First-principles data

We ran PBE+D3 on PbGeO3 (lead metagermanate) [Cm] (remark: doubtful: the gap is so narrow that the bands may be crossed or inverted) and found that its calculated band-gap energy is 0.14 eV. Experiment gives PbGeO3 (phase not stated) an optical gap of 3.94 eV (powder, nanostructure, flower-like microstructures of nanorods 100-300 nm wide, optical absorption edge).
When the (11-20) face of NbZrCN [P3m1] (slab thickness = 7.8 Å) is calculated with PBE, the electronic DOS in a window of about ±0.2 eV centered on the Fermi energy is 0.555 states/eV per atom.
When the (101) surface of rutile MgF2 [P42/mnm] (10.3 Å film) is calculated with PBEsol, the EA is 2.20 eV.
When NbBi2Li4SbO12 [Imm2] is calculated with PBE (remark: doubtful), the reciprocal of the direction-averaged inverse hole effective mass is 3.499 m_e.
We ran PBE+D3(BJ) on ordered In0.5Al0.25Ga0.25Sb [I-42m] and found that its longitudinal sound velocity vl (polycrystalline) is 3.713 km s⁻¹, its transverse acoustic velocity vT in polycrystalline form is 2.073 km s⁻¹ and its Debye temperature ΘD from the average sound velocity is 216.1 K.
When an ultrathin sheet of Mo3TiS6Se2 [Cm] (number of layers: 2) is calculated with PET-MAD-S 1.6+D3(BJ) (machine-learned potential), the cleavage energy Ecl is 0.46 J m⁻².
We ran HSE06 on cristobalite silicon(IV) oxide [P4_12_12] and found that its calculated direct gap Eg,dir is 7.360 eV. Experimentally, SiO2 (P42/mnm) has an optical gap of 8.75 eV (single crystal, 290 K, optical absorption threshold).
We ran rev-vdW-DF2 on a sheet of SrBiS2F [P4/nmm] (1 layer) and found that its ionisation energy is 5.39 eV.
When a neutral O-site vacancy (V(O)) (site 2 of 4) in Zn2MgO3 [C2/m] (supercell size: 24 atoms, reference: pure elements) is calculated with PBEsol, the formation enthalpy is 4.76 eV.
We ran PBEsol on the (001) face of Hf3C2N [Immm] (slab thickness = 9.7 Å) and found that its work function Φ is 3.88 eV.
We ran PET-OMat-S (machine-learned potential) on the (100) face of Cr3NbC4 [C2/m] (slab thickness = 9.6 Å) and found that its surface energy is 2.06 J m⁻².
When Co2BeSi [Fm-3m] is calculated with PW91 (remark: doubtful), the electronic DOS in a window of about ±0.4 eV centered on the Fermi energy is 0.402 states/eV per atom.